DFT results

CaNi4AsP2 (P4/mmm) / HSE06 / volume per atom: 14 Å3/atom
InAl3P2SbAs (Cm) / PBEsol / volume per atom: 24 Å3/atom
Hf2TaVS4Se4 (C2/m) / r2SCAN+D3(BJ) / volume per atom: 22 Å3/atom
Li2MgZnSb2 (P-4m2) / PBEsol / volume per atom: 22 Å3/atom
potassium lithium antimonide (KLi2Sb) (R3m, no. 160) / BLYP / volume per atom: 32 Å3/atom
gold (Fm-3m, no. 225), +3% biaxial strain in the (111) plane / PBEsol / volume per atom: 17 Å3/atom [measured: unstrained Au (Fm-3m): volume = 16.96 Å³/atom (diffraction)]
2H-silicon carbide / rev-vdW-DF2 / volume per atom: 10 Å3/atom [measured: volume = 10.34 Å³/atom (diffraction)]
HfFe5 (F-43m), at 7.5 GPa / optPBE-vdW / volume per atom: 13 Å3/atom
TaZr3Mo3Al (R3) / r2SCAN / volume per atom: 18 Å3/atom
NbPt2 intermetallic (Immm, no. 71) / MS-PBEl / volume per atom: 16 Å3/atom [measured: volume = 15.60 Å³/atom (diffraction)]
MgLu2HfO6 (R3) / r2SCAN / volume per atom: 12 Å3/atom
ZnNi2Sb (Fm-3m) / LDA / volume per atom: 13 Å3/atom
KCaAs (P4/nmm) / PBEsol / volume per atom: 32 Å3/atom
BeZn3SSe3 (P3m1, no. 156) / SCAN+rVV10 / volume per atom: 20 Å3/atom
indium cobalt nickel antimonide (In2CoNiSb2) (R3m, no. 160), +1% biaxial strain in the (10-10) plane / PBEsol / volume per atom: 20 Å3/atom
titanium gallium boride (TiGaB) (P-6m2, no. 187) / PBEsol / volume per atom: 12 Å3/atom
rubidium lithium tungsten oxide (RbLiWO4) (I-4, no. 82), -1.2% uniaxial strain along [001] / r2SCAN / volume per atom: 19 Å3/atom
VPSe (Immm, no. 71) / SevenNet-0 (machine-learned potential) / volume per atom: 15 Å3/atom
Zn4GeSe5 (I4) / HSE06 / volume per atom: 21 Å3/atom
zirconium tungsten carbide (Zr2WC2) (R3m, no. 160) / HSE06 / volume per atom: 14 Å3/atom
RbH (Pm-3m) / r2SCAN / volume per atom: 23 Å3/atom [measured: RbH (Fm-3m): volume = 27.35 Å³/atom (298 K, diffraction)]
magnesium lead tin sulfide (MgPb2SnS4) (C2/m, no. 12) / LDA / volume per atom: 23 Å3/atom
bromine (Fmmm, no. 69), at 2 GPa / vdW-DF3-opt2 / volume per atom: 29 Å3/atom [measured: Br (Cmce) at ambient pressure: volume = 32.57 Å³/atom (123 K, diffraction)]
ordered Sn0.6Si0.4 (Imm2, no. 44) / HSE06 / volume per atom: 28 Å3/atom
Sc4ZrCu intermetallic (P4/mmm, no. 123) / SevenNet-l3i5 (machine-learned potential) / volume per atom: 22 Å3/atom
tantalum niobium ruthenium nitride (Ta2NbRuN4) (Pmm2, no. 25) / PET-OMat-S (machine-learned potential) / volume per atom: 11 Å3/atom
In2AlP2As (I-4m2, no. 119) / PBEsol / volume per atom: 24 Å3/atom
La2PtAu intermetallic (P4/mmm, no. 123) / HSE06 / volume per atom: 26 Å3/atom
B1 aluminum nitride, at 15 GPa / PET-OMat-S (machine-learned potential) / volume per atom: 8 Å3/atom [measured: AlN (P63mc) at ambient pressure: volume = 10.43 Å³/atom (diffraction)]
Ag2CdSiS4 (I-42m, no. 121) / HSE06 / volume per atom: 23 Å3/atom
L12 AgCu3 (Pm-3m, no. 221) / LDA / volume per atom: 12 Å3/atom
PZT 50/50 (Cm, no. 8), -3% biaxial strain in the (010) plane / HSE06 / volume per atom: 13 Å3/atom